When YLuRu₄Ge₂Si₂ (space group Amm2) is calculated with HSE06 hybrid DFT, the V/N is 16.8 Å3/atom. When Hf2Ti3VN6 (space group P-3m1) is calculated with PET-MAD-S 1.6 (machine-learned potential), the V/N is 10.1 Å3/atom. When Rb2Li2ThO4 (space group C2/m) (+1.5% biaxial strain in the (010) plane) is calculated with r2SCAN meta-GGA, the V/N is 16.6 Å3/atom. We ran vdW-DF3-opt1 on K₂ZnZrS₄ (space group P2/m) and found that its V/N is 22.1 Å3/atom. When hexagonal HfB₂ (uniaxial [1-100] strain of -1%) is calculated with rSCAN, the V/N is 9.8 Å3/atom. Experimentally, unstrained HfB2 (P6/mmm) has a volume of 9.90 Å³/atom (diffraction). We ran SevenNet-l3i5 (machine-learned potential) on Ti₆FeRuRh₄ (space group I4/mmm) (remark: doubtful: it relaxed to a cell whose proportions differ from the given one's by over 8%) and found that its V/N is 14.7 Å3/atom. We ran DFT-LDA on RbGaTe₂ (space group I4/mcm) and found that its V/N is 31.2 Å3/atom. We ran DFT (PBEsol) on Hf₂ZrTi₃N₆ (space group C2/m) (uniaxial [100] strain of -0.8%) and found that its V/N is 10.4 Å3/atom. We ran r2SCAN meta-GGA on akimotoite (MgSiO₃) (space group R-3) (uniaxial [0001] strain of +3%) and found that its V/N is 8.9 Å3/atom. In the lab, unstrained MgSiO3 (R-3) shows a volume of 8.75 Å³/atom (diffraction). We ran r2SCAN+SOC on BaAu₃Si (space group I4mm) and found that its V/N is 22.4 Å3/atom. When Al4NP2Bi (space group Pmm2) is calculated with HSE06 hybrid DFT, the V/N is 19.4 Å3/atom. When TaNi₂Si₂ (space group I4/mmm) is calculated with r2SCAN+rVV10, the V/N is 12.6 Å3/atom. When ZnMoO4 (space group I41/a) is calculated with DFT-LDA (remark: doubtful: it relaxed to a cell whose proportions differ from the given one's by over 8%), the V/N is 10.3 Å3/atom. When ZnMoO4 (P-1) is measured, the volume is 14.27 Å³/atom (diffraction). We ran DFT-LDA on CuPb₂As₃ (space group Cc) ((010) plane strained biaxially by -1.5%) and found that its V/N is 26.4 Å3/atom. When Sr₆ZrO₈ (space group Fm-3m) is calculated with SCAN+rVV10, the V/N is 17.3 Å3/atom. When NaBaLaBr₆ (space group P3) is calculated with DFT (PBEsol), the V/N is 29.5 Å3/atom. We ran HSE06 hybrid DFT on CdZn₃SeTe₂S (space group Pm) and found that its V/N is 26.6 Å3/atom. When Ca2HfZrSbP3 (space group Pm) is calculated with PET-MAD-S 1.6 (machine-learned potential), the V/N is 22.7 Å3/atom. When TiCrC (space group P4/nmm) is calculated with SCAN+rVV10, the V/N is 10.7 Å3/atom. When MnRh2Ga (space group Fm-3m) is calculated with r2SCAN+rVV10, the V/N is 13.5 Å3/atom. When InP (uniaxial [110] strain of +1.6%) is calculated with Vashishta (force field), the V/N is 25.4 Å3/atom. Measurements on unstrained InP (F-43m) find a volume of 25.41 Å³/atom (diffraction). When AuZrAsO5 (space group C2/c) is calculated with DFT (PBEsol), the V/N is 14.7 Å3/atom. We ran r2SCAN meta-GGA on Li₂B₂ZrO₆ (space group R-3m) and found that its V/N is 11.1 Å3/atom. We ran PET-OMat-S (machine-learned potential) on Pd₃CoAg₂ (space group P4/mmm) and found that its V/N is 15.4 Å3/atom.